Computed values

double perovskite Ba2MgUO6 by DD-RSH-CAM → calculated widest band gap in the vicinity of the Fermi level 5.742 eV, calculated E_LUMO − E_HOMO 5.742 eV
K2 Na2 S1 Se1 in P4mm, tetragonal by HISS → calculated widest band gap in the vicinity of the Fermi level 3.632 eV, calculated E_LUMO − E_HOMO 3.632 eV
BaAl2O4 in P6322, Fe substituting for Al, 8.33% Fe by r²SCAN → calculated widest band gap in the vicinity of the Fermi level 2.901 eV, calculated E_LUMO − E_HOMO 2.901 eV [experiment: undoped BaAl2O4 (P63): band gap 5.8 eV (approximate)]
HfTiPtS6 in P3m1 by HSE06+D3(BJ) → calculated widest band gap in the vicinity of the Fermi level 0.620 eV, calculated E_LUMO − E_HOMO 0.620 eV
beta-gallium monosulfide in P6_3/mmc, hexagonal, chromium substituting for gallium, site fraction 1/16 by HSE06+D3(BJ) → calculated widest band gap in the vicinity of the Fermi level 0.608 eV, calculated E_LUMO − E_HOMO 0.000 eV, total spin moment per cell 3 μB, largest on-site spin moment 3.320 μB [experiment: undoped GaS (P63/mmc): band gap 2.5 eV]
Cd1 S2 Zn1 in I-4m2, tetragonal, indium substituting for zinc, site fraction 1/8 by AM05 → calculated widest band gap in the vicinity of the Fermi level 1.197 eV, calculated E_LUMO − E_HOMO 0.000 eV
La2 O6 Pt1 Zn1 in R-3, rhombohedral, neutral oxygen vacancy, simulation box of 30 atoms by SCAN0 → calculated widest band gap in the vicinity of the Fermi level 3.683 eV, calculated E_LUMO − E_HOMO 3.683 eV
Cs1 Gd1 Te3 Zn1 in Cmcm, orthorhombic, neutral tellurium vacancy (6-fold site), simulation box of 36 atoms by HSE → calculated widest band gap in the vicinity of the Fermi level 1.691 eV, calculated E_LUMO − E_HOMO 1.691 eV, total spin moment per cell 42 μB, largest on-site spin moment 7.064 μB [experiment: undoped Cs1 Gd1 Te3 Zn1 (orthorhombic, Cmcm): band gap 2.12 eV (approximate)]
Ge1 Hf1 O8 Ti2 in Pmm2, orthorhombic, silicon substituting for germanium, site fraction 1/4 by DD-r2SCANH → calculated widest band gap in the vicinity of the Fermi level 4.000 eV, calculated E_LUMO − E_HOMO 4.000 eV
Ca4MgSe5 in R-3m, neutral O interstitial, 30-atom cell by DD-r2SCANH → calculated widest band gap in the vicinity of the Fermi level 3.532 eV, calculated E_LUMO − E_HOMO 3.532 eV
wolframite-type nickel(II) molybdate in P2/c, monoclinic, beryllium substituting for nickel, site fraction 1/4 by GAM (remark: not the ground state) → calculated widest band gap in the vicinity of the Fermi level 0.491 eV, calculated E_LUMO − E_HOMO 0.491 eV [experiment: undoped NiMoO4 (P2/c): band gap 1.7 eV (polycrystal, 295 K, optical reflectance edge)]
double perovskite La2FeCoO6 in R-3, rhombohedral, tin substituting for cobalt, site fraction 1/4 by HSE → calculated widest band gap in the vicinity of the Fermi level 2.467 eV, calculated E_LUMO − E_HOMO 0.000 eV, largest on-site spin moment 4.109 μB